With DFT-PBE, we obtain for AgCsF3 perovskite a heat of formation of -1.9 eV/atom. With MACE-MPA-0 (machine-learned potential), we obtain for CoGe2MgN4 (space group Cm, No. 8) a wavenumber of the lowest-lying optical phonon at the Brillouin zone centre (negative if imaginary) of -208.6 1/cm. Calculations on WMoS2Se2 (space group P3m1) (+2.4% biaxial strain in the (0001) plane, other dimensions held) with HSE06@PBE yield a computed E_gap of 1.1 eV. As measured, WMoS2Se2 (alloy, P63/mmc) has an optical gap of 1.74 eV (nanostructure, UV-Vis absorbance). With DFT-PBEsol, we obtain for Li2S4SnSr (space group I-42m, No. 121) (uniaxial strain ε = +1.2% along [100]) (remark: doubtful) an average electron effective mass of 0.48 m0. Calculations on Al3O8ScZn2 (space group R-3m, No. 166) (ε_biax = +1.6% in the (0001) plane, all other strains zero) with CHGNet 0.3.0 (machine-learned potential) yield an E(ε) − E(0) of 5.372 meV atom⁻¹ and an avg. in-plane stress (+ = tension) of 5.151 GPa. Calculations on NbO8TiW2 (space group Pmmm, No. 47) with SCAN yield a computed E_gap of 0.0 eV. Calculations on CdTe2Zn (space group Cm, No. 8) (ε_biax = +3% in the (001) plane, all other strains zero) with DFT-PBEsol yield an average electron effective mass of 0.06 m0. Calculations on As3In5P2 (space group Imm2, No. 44) ((010) biaxial strain, ε = +1%) with DFT-r2SCAN yield an E(ε) − E(0) of 2.084 meV atom⁻¹ and an avg. in-plane stress (+ = tension) of 1.202 GPa. With DFT-PBEsol, we obtain for BaCuO4Sn (space group I4mm, No. 107) a heat of formation of -1.5 eV/atom. Calculations on antiperovskite AlCGd3 ((001) biaxial strain, ε = +0.5%) with DFT-PBE yield a magnetic moment of 4.2 Bohr magnetons per atom. With DFT-PBEsol, we obtain for Pb2SSe (space group P-4m2, No. 115) a heat of formation of -0.3 eV/atom. Calculations on Al2AsN (space group P3m1, No. 156) with PET-OMat-S (machine-learned potential) (remark: doubtful: it includes the strain energy of another functional's geometry) yield a heat of formation of -0.4 eV/atom. Calculations on LuYCo4 (space group F-43m) with DFT-PBE yield a unit cell dimension a of 7.114 angstrom, a crystal density of 9.216 g/cm3, an avg. NN distance r_NN of 2.654 angstrom, a shortest Y–neighbor distance in the first coordination shell of 2.950 angstrom and a distance from yttrium to the furthest atom in its first coordination sphere of 3.081 angstrom. Calculations on CuLaO4Sr (space group I4mm, No. 107) with DFT-r2SCAN yield a cell volume per atom of 13 Å³ per atom. With DFT (LDA), we obtain for O4SiTe (space group Cmmm, No. 65) (remark: doubtful: the gap is so narrow that the bands may be inverted) a reciprocal of the direction-averaged inverse hole effective mass of 0.475 m0. Calculations on Mo3N2W (space group Cm, No. 8) (ε_biax = -4.5% in the (001) plane, all other strains zero) with PW91 yield an electronic density of states near the Fermi level (within about 0.4 eV) of 0.573 states/eV per atom. Calculations on W2Mo2S7Te (space group P3m1) (+1.5% biaxial strain in the (0001) plane) with GFN1-xTB (tight binding) yield an E(ε) − E(0) of 5.043 meV atom⁻¹ and an avg. in-plane stress (+ = tension) of 3.019 GPa. With DFT-PBEsol, we obtain for MnP-type AsMo an electronic density of states near the Fermi level (within about 0.2 eV) of 0.626 states/eV per atom. Calculations on AlInN3Sc (space group P3m1, No. 156) (ε_biax = +1% in the (0001) plane, all other strains zero) with GW (G0W0@PBE) yield a computed E_gap of 2.8 eV. With DFT-PBE, we obtain for Pb2Pd (space group I4/mcm, No. 140) (uniaxial strain ε = +1.5% along [001]) a cell volume per atom of 24 Å³ per atom. When unstrained Pb2Pd (I4/mcm) is measured, the volume is 22.95 Å³/atom (diffraction). Calculations on Li2Mn3GaO8 (space group R-3m) (at 16 GPa) with LDA+U yield an electronic density of states near the Fermi level (within about 0.4 eV) of 0.232 states/eV per atom, an electron spin polarization in an energy window around E_F of 98.01 % and a highest spin moment of any atom of 3.279 μB. With PET-OMat-S (machine-learned potential), we obtain for In2Ga3Al3N8 (space group Pm) a cell volume per atom of 12 Å³ per atom. Calculations on double perovskite Ba2ScNbO6 (space group Fm-3m) (+1.6% biaxial strain in the (001) plane) with DFT-PBEsol yield a crystal density of 6.008 g/cm3, an avg. NN distance r_NN of 2.189 angstrom, a shortest Sc–neighbor distance in the first coordination shell of 2.078 angstrom, a distance from scandium to the furthest atom in its first coordination sphere of 2.148 angstrom and an out-of-plane strain normal to (001) of -0.899 %. Calculations on In2O (space group Pn-3m, No. 224) with DFT-PBE yield an electronic density of states near the Fermi level (within about 0.2 eV) of 0.473 states/eV per atom, a C11 of 53.66 GPa, a C12 of 35.11 GPa and a C44 of -11.27 GPa. With DFT-PBEsol, we obtain for Mg2Te5Zn3 (space group R3m, No. 160) a crystal density of 4.890 g/cm3, an avg. NN distance r_NN of 2.666 angstrom, a unit cell dimension a of 4.373 angstrom, a c lattice constant of 54.31 angstrom and a mean distance between the tellurium site and the 4 closest atoms of 2.692 angstrom. Calculations on HfO8TiZr2 (space group C222, No. 21) with HSEsol yield a computed E_gap of 4.6 eV. Calculations on BaHfO2 (space group R3m, No. 160) with DFT-PBE yield a unit cell dimension a of 3.705 angstrom, a c lattice constant of 20.69 angstrom, a crystal density of 7.043 g/cm3 and an avg. NN distance r_NN of 2.167 angstrom. Calculations on Cd6SeTe5 (space group P3m1) with MACE-MPA-0 (machine-learned potential) yield a heat of formation of -0.5 eV/atom. With AM05, we obtain for SiGe (space group P63/mmc) a heat of formation of 0.3 eV/atom. With DFT-PBEsol, we obtain for AsBInP (space group P3m1, No. 156) a cell volume per atom of 19 Å³ per atom. With r2SCAN+D4, we obtain for AsGa2P (space group R3m, No. 160) (keeping the In2PAs lattice) a wavenumber of the lowest-lying optical phonon at the Brillouin zone centre (negative if imaginary) of 79.16 1/cm. Calculations on δ-AlHO2 (space group Pnnm, No. 58) with DFT-PBE yield a computed minimum vertical band gap of 5.867 eV.